Simulation summary

[a learned potential, quasi-harmonic to first order, on a structure that the potential relaxed and DFT didn't] HoIn9 (Cmmm): mean linear thermal expansivity at 300 K calculated with a machine-learned force field (MLFF) = 26.2 10⁻⁶/K, average Grüneisen parameter at 300 K from a machine-learning potential = 2.34, thermal pressure coefficient αK_T at 300 K (MLIP) = 3.84 MPa/K, a-axis CTE at 300 K (MLIP) = 39.4 10⁻⁶/K, linear thermal expansion coefficient along the b axis at 300 K from a machine-learned potential = 19.3 10⁻⁶/K, MLIP-predicted c-axis CTE at 300 K = 19.9 10⁻⁶/K
[r2SCAN meta-GGA] B4N4Te3 (P2): ΔE_f = -0.97 eV/atom
[r2SCAN, of the electrons alone] RbCdVSe4 (I-4): Δn = 0.242, real part of the refractive index = 2.448
[HSE06 hybrid DFT] delafossite LuAgO2 (R-3m) (remark: without LO-TO splitting): ω_max(Γ) = 620 cm-1
[r2SCAN+rVV10] ZnAl2SiP4 (P222_1): cell volume per atom = 19.6 Å³ per atom
[DD-r2SCANH with spin-orbit coupling] NaTaO3 (R3m): calculated band-gap energy = 4.56 eV; vs lab value: NaTaO3 (perovskite, Pnma): band gap = 4.0 eV (powder, diffuse reflectance)
[r2SCAN meta-GGA] Lu2Ni3B6 (Cmmm): ΔE_f = -0.63 eV/atom
[HSE06 hybrid DFT] potassium tetracyanopalladate(II) (P-1): cell volume per atom = 23.2 Å³ per atom; vs lab value: K2Pd(CN)4 (P21/c): volume = 20.44 Å³/atom (diffraction)
[r2SCAN meta-GGA] Ba3Ag2 (Cmmm): cell volume per atom = 41.9 Å³ per atom
[HSE06 hybrid DFT] SrPb2As2 (R-3m): E_g^HSE06 = 0.07 eV
[HSE06 hybrid DFT] BaLa2S4 (I-42d): calculated band-gap energy = 3.04 eV
[r2SCAN+rVV10] Cs2CdTe2 (Pbam): calculated band-gap energy = 2.03 eV